RS-DDH gives orthorhombic perovskite BaTiO3 (sheared by +4.5% between the [010] and [001] axes) (remark: doubtful: the cell may not be fully relaxed) a calculated bandgap of 3.62 eV. In the lab, unstrained BaTiO3 (perovskite) shows a band gap of 3.4 eV (thermal gap (electron-hole ionisation enthalpy), extrapolated to 0 K).
HSE06 predicts that InGa5B2P8 (space group R3m) (on the lattice of InGa5B2As8) has a calculated bandgap of 0.69 eV.
PBEsol predicts that PdSn2 (space group Fm-3m) has a bulk modulus K of 92 GPa.
OFR2 predicts that LaAuSi (space group P6_3mc) has a mean atomic volume of 22.7 Å³/atom.
SCAN+rVV10 predicts that POCl (space group P4/nmm) has a directionally averaged hole effective mass (harmonic mean) of 0.706 m_0.
PET-OMAD-S+D3(BJ) (machine-learned potential) gives ordered GaTe0.5Se0.5 (space group P-6m2) a bulk modulus K of 37 GPa.
r²SCAN predicts that CaZnSn (space group C2/m) has a heat of formation of -0.51 eV atom⁻¹.
r²SCAN gives Mg3ZnO4 (space group C2/m) (+0.8% biaxial strain in the (010) plane) a lattice constant a of 9.962 Å, a b-axis length of 2.971 Å, a unit-cell parameter c of 5.204 Å, a mass per unit volume of 4.430 g/cm³, an avg. NN distance rNN of 2.106 Å and a shortest bond length from O to its first coordination sphere of 2.097 Å.
r²SCAN predicts that LaNiCuGa (space group R3m) (-1.5% strain applied along the [1-100] axis) has a mean atomic volume of 18.8 Å³/atom.
PET-OMat-S (machine-learned potential) predicts that HfZrCrMo3 (space group R3m) has a lowest q = 0 optical phonon frequency ν_opt (minus sign if imaginary) of 133.0 cm^-1.
rMS-RPBEl predicts that CaMg2Ag3 (space group P4/mmm) has a heat of formation of -0.26 eV atom⁻¹.
MS2 predicts that IrCu (space group R-3m) has a mean atomic volume of 12.8 Å³/atom.
r²SCAN gives HfZrCo2Zn (space group Imm2) a lattice constant a of 4.041 Å, a b-axis length of 5.178 Å, a unit-cell parameter c of 7.364 Å, a mass per unit volume of 9.762 g/cm³, an avg. NN distance rNN of 2.455 Å and a shortest bond length from Hf to its first coordination sphere of 2.604 Å.
PBEsol gives Rb5NaO2Te (space group P4/mmm) a bulk modulus K of 19 GPa.
r²SCAN+SOC predicts that ScHf3Zr2 (space group P-62m) has a mean atomic volume of 22.9 Å³/atom.
PET-OMat-S+D3(BJ) (machine-learned potential) gives Li3NbO4 (space group I4/mmm) (+0.75% (110) biaxial strain) a mean atomic volume of 9.0 Å³/atom. In experiments on unstrained Li3NbO4 (C2/m), the volume is 9.39 Å³/atom (20 K, diffraction).
rVV10 gives In2SSeTe (space group P2_1/m) a density of states within about 0.2 eV of the Fermi energy of 0.148 states/eV per atom.
PBEsol gives NbTaMo4 (space group Cmm2) a longitudinal acoustic velocity (polycrystalline average) of 5.829 km s⁻¹, a transverse elastic wave velocity in the polycrystal of 2.988 km s⁻¹ and a Debye temperature derived from elastic moduli of 395.6 K.
PBEsol gives ZrSi2C3 (space group Imm2) a lattice constant a of 3.202 Å, a b-axis length of 9.935 Å, a unit-cell parameter c of 4.540 Å, a mass per unit volume of 4.219 g/cm³ and an avg. NN distance rNN of 1.928 Å.
MACE-MPA-0 (machine-learned potential) predicts that Pt2CoAl (space group P4/mmm) has a heat of formation of -0.58 eV atom⁻¹.
HSE06 gives NaBaAs (space group P6_3/mmc) a heat of formation of -0.88 eV atom⁻¹.
HSE06 gives Sc2CoNi5B4 (space group Cmmm) a mean atomic volume of 10.2 Å³/atom.
LDA predicts that W2IrNi (space group Pmm2) has a density of states within about 0.2 eV of the Fermi energy of 0.629 states/eV per atom and an average vF of 4.454 10⁵ m/s.
r²SCAN+rVV10 predicts that RbScGeCl6 (space group P312) has a mean atomic volume of 30.4 Å³/atom.